Computed values

Compound & Space group & Case & measured & Method & Remark & Volume per atom [Å³/atom] \\
\hline
SrMgS2O8 & R-3 & +3% biaxial strain in the (0001) plane & - & MACE-MPA-0 (machine-learned potential) & - & 12.8 \\
Bi2Au3La3SbH3 & R3 & - & - & SevenNet-0+D3(BJ) (machine-learned potential) & - & 21.1 \\
NbTl2RbSe4 & I-42m & at 2 GPa & - & r2SCAN & - & 30.3 \\
CoTi2 & I4/mmm & at 8 GPa & CoTi2 (Fd-3m) at ambient pressure: volume = 12.70 Å³/atom (diffraction) & PET-OMat-S (machine-learned potential) & - & 13.6 \\
ZrN & P-62m & - & ZrN (Fm-3m): volume = 11.99 Å³/atom (diffraction) & optB88-vdW & - & 13.3 \\
PdP2S6 & Pmna & - & - & MACE-MPA-0 (machine-learned potential) & - & 23.2 \\
AuMoTa2 & Fm-3m & - & - & HSE06 & - & 17.1 \\
ordered Mg0.2Hg0.8Se0.8Te0.2 & I-4m2 & - & - & PET-OMat-S (machine-learned potential) & - & 31.1 \\
4H-SnS2 & - & - & - & sX-LDA & - & 22.4 \\
L10 CuPd & P4/mmm & - & CuPd (Pm-3m): volume = 13.34 Å³/atom (diffraction) & LDA & - & 12.6 \\
YLaRbKTe2S2 & P2/m & - & - & r2SCAN & - & 34.1 \\
Ca5As8 & C2/m & - & - & LDA & - & 24.1 \\
Pt2Sn3S8Se2 & P3m1 & -0.5% uniaxial strain along [11-20] & - & HSE06+D3(BJ) & - & 20.5 \\
CoRhBaP2 & I-4m2 & - & - & HSE06 & - & 18.3 \\
VNb2 & I4/mmm & - & - & r2SCAN & - & 16.5 \\
Al3BP2As2 & Pmm2 & - & - & PET-OMAD-S (machine-learned potential) & - & 19.2 \\
InLuK2O4 & P2/m & - & - & MACE-MPA-0+D3(BJ) (machine-learned potential) & - & 14.9 \\
In2CdGeN4 & I-42m & - & - & HSE06 & - & 14.3 \\
TiO2 & Ibam & - & TiO2 (P42/mnm): volume = 10.40 Å³/atom (diffraction) & r2SCAN-L & doubtful: it relaxed to a cell whose proportions differ from the given one's by over 8% & 17.0 \\
Mg2CdZnTe2Se2 & Pmm2 & - & - & r2SCAN+SOC & - & 29.2 \\
TaLaO4 & I41/a & +1.2% biaxial strain in the (001) plane & unstrained TaLaO4 (Cmc21): volume = 13.63 Å³/atom (diffraction) & HSE06 & - & 14.3 \\
AlKO2 & P-3m1 & - & AlKO2 (Pbca): volume = 14.35 Å³/atom (diffraction) & SevenNet-0 (machine-learned potential) & - & 11.7 \\
MoSi & P213 & - & - & HSE06 & - & 14.1 \\
ScLaP & I4/mmm & - & - & PET-OMAD-S (machine-learned potential) & - & 22.5 \\